Computed values

WC predicts that Sr2MgB2O6 [C2/m] (-1.5% biaxial strain in the (010) plane) has a theoretical E$_{g}$ of 4.63 eV. When unstrained Sr2MgB2O6 (C2/m) is measured, the optical gap is 7.21 eV (single crystal, UV cut-off edge in transmission).

RPBE gives CoPtAl$_{2}$ [P4/mmm, No. 123] (ε$_{biax}$ = +2% in the (001) plane) a theoretical E$_{g}$ of 0.00 eV.

GGA-PBE gives a 2D form of ReS₄V a theoretical E$_{g}$ of 1.14 eV.

MS2 predicts that InGaPSb [P3m1] has a theoretical E$_{g}$ of 0.00 eV.

GGA-PBEsol gives B$_{2}$NSb [P-3m1, No. 164] a theoretical E$_{g}$ of 0.00 eV.

AM05 predicts that Mn$_{3}$Fe$_{3}$Sn$_{2}$ [P-6m2, No. 187] (ε$_{biax}$ = +1.5% in the (0001) plane) has a theoretical E$_{g}$ of 0.00 eV.

vdW-DF-C09 predicts that Sc$_{2}$Ge$_{2}$Te$_{5}$ [P-3m1, No. 164] (ε$_{biax}$ = +1.5% in the (0001) plane) has a theoretical E$_{g}$ of 0.70 eV.

MS2 gives VNbCP [P-6m2, No. 187] a theoretical E$_{g}$ of 0.00 eV.